Computed values

DFT (PBEsol) run on WMoN2 (P63/mmc, #194), neutral Mo-on-W antisite defect, 32-atom simulation cell finished: mean outward displacement of first-shell atoms from the defect site = 0.006 Å, largest displacement magnitude among host-lattice atoms = 0.010 Å
rev-vdW-DF2 run on thallium hexafluorophosphate (TlPF6) (R-3m, #166), Pb-on-Tl substitution, 1-in-4 replacement finished: net spin magnetization integrated over the cell = 1 μ_B, maximum site-projected spin moment = 0.376 μ_B
DFT (PBE) run on nickel monoaluminide (NiAl) (R-3m, #166), (10-10) surface plane, d_slab = 3.9 Å finished: vacuum work function = 4.45 eV [lab value: NiAl (CsCl structure (B2), Pm-3m): work function = 4.81 eV ((110) face, photoemission low-energy cutoff)]
DFT (PBEsol) run on Cd2SSe (110) (P4/mmm, #123), d_slab = 11.1 Å finished: surface formation energy = 0.31 J m-2
DFT (PBE) run on Li2CuMoWO8 (P1, #1) finished: electron band mass = 1.30 m₀
DFT (PBE) run on MgRuN2 (11-20) (R3m, #160), d_slab = 4.9 Å finished: surface formation energy = 0.71 J m-2
DFT (PBE) run on iron(III) niobate (FeNbO4) (Cmmm, #65) finished: cell parameter a = 6.576 Å, cell length b = 6.755 Å, unit-cell parameter c = 3.061 Å
DFT (PBEsol) run on A15 Nb3Ge (Pm-3n), neutral Nb vacancy, 32-atom cell finished: DOS within ~0.4 eV of EF = 0.982 states/eV per atom
DFT (PBEsol) run on Na2Ti2Sb2O (I4/mmm, #139), Li-on-Na substitution, 1-in-10 replacement finished: cell parameter a = 4.088 Å, unit-cell parameter c = 16.69 Å, average bond length at the dopant site (6 nearest neighbors) = 2.785 Å, relative change in volume per atom = -0.242 %
DFT (PBE) run on Zn3S2Se (11-20) (P3m1, #156), d_slab = 5.8 Å (remark: doubtful: it includes the strain energy of another functional's geometry) finished: surface formation energy = 0.39 J m-2
DFT (PBE) run on SrBaH4 (101) (P4/mmm, #123), d_slab = 3.5 Å finished: theoretical lowest direct bandgap = 2.694 eV
rev-vdW-DF2 run on PbSnO2 (P4mm, #99), 2D form, 2-layer finished: theoretical electronic band gap = 1.09 eV
DFT (PBEsol) run on PrSbTe (100) (P4/nmm, #129), d_slab = 4.3 Å finished: vacuum work function = 4.86 eV
DFT (PBEsol) run on HfTa2C3 (001) (I4/mmm, #139), d_slab = 6.7 Å finished: surface formation energy = 1.89 J m-2
DFT (PBE) run on HfTa2O6 (P-3m1), (10-10) surface, 6.3 Å film finished: ionization potential = 4.77 eV
DFT (PBEsol) run on VW2CN2 (Amm2, #38) finished: cell parameter a = 2.780 Å, cell length b = 2.842 Å, unit-cell parameter c = 14.66 Å, crystal density = 13.15 g/cm3, average nearest-neighbor distance ⟨dNN⟩ = 2.133 Å, shortest nearest-neighbor distance = 2.113 Å
r²SCAN+rVV10 run on W2MoN3 (P-6m2, #187), neutral missing N atom (next to 3 Mo and 3 W), 24-site supercell, all Δμ = 0 relative to the elemental phases (remark: doubtful: it includes the strain energy of another functional's geometry) finished: formation energy = 0.45 eV
DFT (PBEsol) run on ScInO3 (11-20) (R3c, #161), d_slab = 5.4 Å finished: surface formation energy = 1.40 J m-2
DFT (r2SCAN) run on SiSn (10-10) (P63mc, #186), H-terminated 11.0 Å slab finished: theoretical lowest direct bandgap = 1.020 eV
DFT (r2SCAN) run on niobium pentoxide (Nb2O5) (Pmmn, #59), (010) surface plane, d_slab = 6.4 Å finished: surface formation energy = 0.81 J m-2
PBE0 run on Mo4S4SeTe3 (Pm, #6), neutral Se-on-Te antisite defect (site 3 of 3), 24-atom simulation cell finished: theoretical largest gap near EF = 1.978 eV, theoretical HOMO-LUMO energy gap ΔEHL = 1.978 eV
PET-OMat-S (machine-learned potential) run on Pt2Si3 (11-20) (P63/mmc, #194), d_slab = 7.9 Å finished: surface formation energy = 1.12 J m-2
DFT (PBE) run on ferroelectric sodium nitrite, neutral missing Na atom, 32-site supercell, all Δμ = 0 relative to the elemental phases finished: formation energy = 3.92 eV
DFT (PBE) run on MnZn5Se6 (Pmm2, #25), Bi-on-Se substitution (site 4 of 4), 1-in-12 replacement finished: net spin magnetization integrated over the cell = 9 μ_B, maximum site-projected spin moment = 3.910 μ_B